First-principles data

| Crystal | Symmetry | System | Theory | Remark | Result | experimental value |
|---|---|---|---|---|---|---|
| Co$_{12}$Cu$_{3}$Pd | P$\bar{6}$m2 | - | DFT-PBEsol | - | volume 10.8 Å³/atom | - |
| ordered In$_{0.25}$Al$_{0.75}$P | Pm | point defect H$_\text{i}^{0}$, 32-atom host supercell, chemical potentials taken from the elemental phases | WC | doubtful: it includes the strain energy of another functional's geometry | formation energy 1.40 eV | - |
| Mo5RuAgAl | Pmm2 | Sn substituting for Al (SnAl), 1 of 4 replaced | DFT-HSE06 | - | substitution energy 1.30 eV | - |
| ordered In$_{0.625}$Ga$_{0.375}$Te | I4/mmm | - | BLYP | - | density of states within about 0.4 eV of the Fermi level 0.419 states/eV per atom | - |
| RuNi$_{7}$ | Fm$\bar{3}$m | point defect Ir$_\text{Ru}$, 1 in every 4 substituted | DFT-PBEsol | - | density of states within about 0.4 eV of the Fermi level 1.617 states/eV per atom; spin polarisation near the Fermi level -35.92 %; net spin moment of the cell 15.91 μB; largest spin moment on one atom 0.794 μB | - |
| Co$_{2}$Pt$_{3}$Cu | P4/mmm | (101) face, 10.4 Å thick | DFT-HSE06 | doubtful: it includes the strain energy of another functional's geometry | surface energy 1.76 J/m2 | - |
| Hf2S3Se | Pm | - | PBE0 | - | computed widest gap near the Fermi level 2.237 eV; computed gap between filled and empty levels 2.237 eV | - |
| strontium zinc oxide (SrZnO$_{2}$) | Pnma | (010) face, 6.6 Å thick | DFT-HSE06 | - | electron affinity 2.70 eV | - |
| SrMgIn$_{2}$Al | I$\bar{4}$m2 | - | r2SCAN+SOC | - | density of states within about 0.4 eV of the Fermi level 0.243 states/eV per atom | - |
| Ti$_{2}$GeO$_{6}$ | P4$_{2}$/mnm | point defect Hf$_\text{Ti}$, 1 in every 8 substituted | HSEsol | - | computed widest gap near the Fermi level 3.072 eV; computed gap between filled and empty levels 3.072 eV | - |
| Ni$_{6}$MnFe$_{5}$ | Cm | - | SevenNet-0 (machine-learned potential) | - | volume 11.1 Å³/atom | - |
| LaSnSe | I4/mmm | point defect Vac$_\text{Se}^{0}$, 30-atom host supercell, chemical potentials taken from the elemental phases | DFT-HSE06 | doubtful: it includes the strain energy of another functional's geometry | formation energy 3.17 eV | - |
| LaCrS$_{3}$ | Pnma | (010) face, 5.7 Å thick | DFT-HSE06 | - | electron affinity 4.55 eV | - |
| vanadium monoboride (VB) | I4$_{1}$/amd | - | DFT-PBEsol | - | computed band gap 0.00 eV | VB (Cmcm): band gap = 0 eV (metallic, no gap) |
| HfPd12In3 | P4/mmm | Li substituting for Pd (site 2 of 5), 1 in 24 | PET-OMAD-S (machine-learned potential) | - | substitution energy -0.46 eV | - |
| TiS3 | P21/m | - | r2SCAN+D3(BJ) | - | lattice constant a 4.976 Å; lattice constant b 3.398 Å; lattice constant c 8.763 Å | a = 4.968, b = 3.401, c = 8.81 Å (295 K, powder X-ray diffraction, on the paper's own axes) |